{"formula": "Pt4SSe4Te3", "sg": "No. 156", "xc": "PBE+D3(BJ)", "remark": "doubtful: the average over energy may be far from the value at the Fermi level itself, and can even change the other way", "near-Fermi-level density of states (DOS, window half-width ≈ 0.4 eV) [states/eV per atom]": 0.327}
{"formula": "Ti2GaAl", "sg": "Pmmm", "case": "+2% biaxial strain in the (001) plane, other dimensions held", "xc": "LAK", "near-Fermi-level density of states (DOS, window half-width ≈ 0.2 eV) [states/eV per atom]": 0.706}
{"formula": "skutterudite rhodium triantimonide", "xc": "GGA-PBEsol", "Voigt–Reuss–Hill shear modulus [GPa]": 56.46, "Young's modulus E in the Hill approximation [GPa]": 142.6, "elastic stiffness coefficient c11 [GPa]": 193.5, "elastic stiffness coefficient c12 [GPa]": 53.69, "elastic stiffness coefficient c44 [GPa]": 48.92, "Poisson's ratio from the Hill-averaged bulk and shear moduli": 0.263}
{"formula": "NaZnAs", "sg": "No. 129", "xc": "revPBE", "heat of formation [eV/atom]": -0.42}
{"formula": "Ga2SeS", "sg": "P63mc", "case": "-1% biaxial strain in the (0001) plane", "xc": "PBEsol+D3(BJ)", "mean atomic volume [Å3/atom]": 21.6}
{"formula": "ZrMoH", "sg": "No. 38", "xc": "r²SCAN", "computed electronic band gap [eV]": 0.00}
{"formula": "Au2AlSn", "sg": "No. 187", "case": "-2.25% uniaxial strain along [0001], other dimensions held", "xc": "GGA-PBEsol", "mean nearest-neighbour (NN) spacing [angstrom]": 2.679, "smallest first-neighbour distance of tin [angstrom]": 2.755, "distance from Sn to its farthest first-shell neighbor [angstrom]": 2.755}
{"formula": "VGeSi", "sg": "No. 43", "xc": "AM05", "mean atomic volume [Å3/atom]": 13.3}
{"formula": "TiMoN2", "sg": "P63/mmc", "case": "+2% biaxial strain in the (0001) plane, other dimensions held", "xc": "revPBE", "near-Fermi-level density of states (DOS, window half-width ≈ 0.2 eV) [states/eV per atom]": 0.626}
{"formula": "Ca3MgF8", "sg": "Cmmm", "case": "-3% biaxial strain in the (010) plane", "xc": "GGA-PBE", "a [angstrom]": 7.332, "lattice parameter b [angstrom]": 10.96, "c [angstrom]": 3.728, "ρ_calc [g/cm³]": 3.287, "mean nearest-neighbour (NN) spacing [angstrom]": 2.236, "smallest first-neighbour distance of magnesium [angstrom]": 2.176}
{"formula": "AlInSb2", "sg": "P-4m2", "case": "-0.75% uniaxial strain along [001]", "xc": "PET-OMAD-S (machine-learned potential)", "lowest q = 0 optical phonon frequency ν_opt (minus sign if imaginary) [1/cm]": 50.95}
{"formula": "CuCo3", "sg": "No. 187", "xc": "GGA-PBE", "heat of formation [eV/atom]": 0.07}
{"formula": "GaYBN3", "sg": "P3m1", "xc": "PET-OMAD-S (machine-learned potential)", "mean atomic volume [Å3/atom]": 11.5}
{"formula": "CrTiCN", "sg": "No. 8", "case": "+2.4% shear strain between [001] and [010]", "xc": "GGA-PBE", "computed electronic band gap [eV]": 0.00}
{"formula": "InAuSb2", "sg": "No. 160", "xc": "PBE+D3(BJ)", "remark": "without LO-TO splitting", "highest optical phonon frequency at Γ [1/cm]": 165}
{"formula": "ScFe2Al2O7", "sg": "C2/c", "xc": "r²SCAN", "largest single-site spin moment (m_max) [Bohr magnetons]": 3.870}
{"formula": "W3MoO12", "sg": "No. 75", "case": "-1% uniaxial strain along [001]", "xc": "GGA-PBEsol", "a [angstrom]": 5.249, "c [angstrom]": 7.803, "ρ_calc [g/cm³]": 6.483, "mean nearest-neighbour (NN) spacing [angstrom]": 1.829, "smallest first-neighbour distance of oxygen [angstrom]": 1.737, "distance from O to its farthest first-shell neighbor [angstrom]": 1.905}
{"formula": "K2CdF2I2", "sg": "No. 123", "xc": "DFT-LDA", "computed electronic band gap [eV]": 2.39}
{"formula": "anatase titania", "sg": "No. 141", "xc": "GGA-PBE", "energy relative to the Pnma phase [meV per atom]": -10.24}
{"formula": "NiI2", "sg": "C2/m", "xc": "GGA-PBE", "largest single-site spin moment (m_max) [Bohr magnetons]": 1.272, "experiment": "ordered moment 1.6 μB (for Ni, 4.2 K)"}
{"formula": "PbSnSeTe", "sg": "R3m", "xc": "PET-OMat-S (machine-learned potential)", "lowest q = 0 optical phonon frequency ν_opt (minus sign if imaginary) [1/cm]": 30.02}
{"formula": "HfSn3S8", "case": "two-dimensional crystal, -1% biaxial strain in its plane", "xc": "GGA-PBE", "E_strain [meV per atom]": 2.178, "mean in-plane 2D stress (positive = tensile) [N/m]": -0.871}
{"formula": "Al4Sb3P", "sg": "No. 38", "case": "Imm2 order", "xc": "SCAN", "remark": "doubtful: it includes the strain energy of another functional's geometry", "relative energy E_rel (reference: P-43m ordering) [meV per atom]": 9.745}
{"formula": "RuCo3Si8", "sg": "No. 166", "case": "+1.2% uniaxial strain along [1-100]", "xc": "GGA-PBE", "⟨ε⊥⟩ [%]": -0.439}
{"formula": "HfZrS4", "sg": "No. 115", "xc": "GGA-PBE", "computed electronic band gap [eV]": 0.85}
{"formula": "HfTiS2Se2", "case": "sheet", "xc": "GGA-PBEsol", "remark": "doubtful: the gap is so narrow that the bands may be crossed or inverted", "computed Eg^dir [eV]": 0.099}
{"formula": "SnSi5Ge6", "sg": "No. 25", "case": "-0.5% uniaxial strain along [100]", "xc": "PET-OMat-S (machine-learned potential)", "mean atomic volume [Å3/atom]": 23.0}
{"formula": "CuPt-ordered Ga2AsSb", "sg": "No. 160", "case": "Pm order with 50% unlike pairs", "xc": "GGA-PBE", "mean atomic volume [Å3/atom]": 26.9}
{"formula": "Ca2ZrSnO6", "sg": "No. 123", "case": "at 10 GPa", "xc": "PET-MAD-S 1.6+D3(BJ) (machine-learned potential)", "mean atomic volume [Å3/atom]": 12.6}
{"formula": "2H-silicon carbide", "case": "+0.75% shear strain between [1-100] and [0001]", "xc": "GGA-PBEsol", "lowest q = 0 optical phonon frequency ν_opt (minus sign if imaginary) [1/cm]": 253.3, "average high-frequency dielectric constant": 7.157, "n∞ (orientational average)": 2.675, "experiment": "unstrained SiC (2H, P63mc): electronic permittivity 6.51 (in the basal plane), refractive index 2.6686 (at 500 nm)"}
{"formula": "CsTlI3", "sg": "No. 221", "xc": "GGA-PBEsol", "near-Fermi-level density of states (DOS, window half-width ≈ 0.2 eV) [states/eV per atom]": 0.264}
{"formula": "NbO2", "sg": "C2/m", "case": "-4.5% uniaxial strain along [001]", "xc": "GGA-PBEsol", "mean atomic volume [Å3/atom]": 13.2, "experiment": "unstrained NbO2 (I41/a): volume 11.72 Å³/atom (diffraction)"}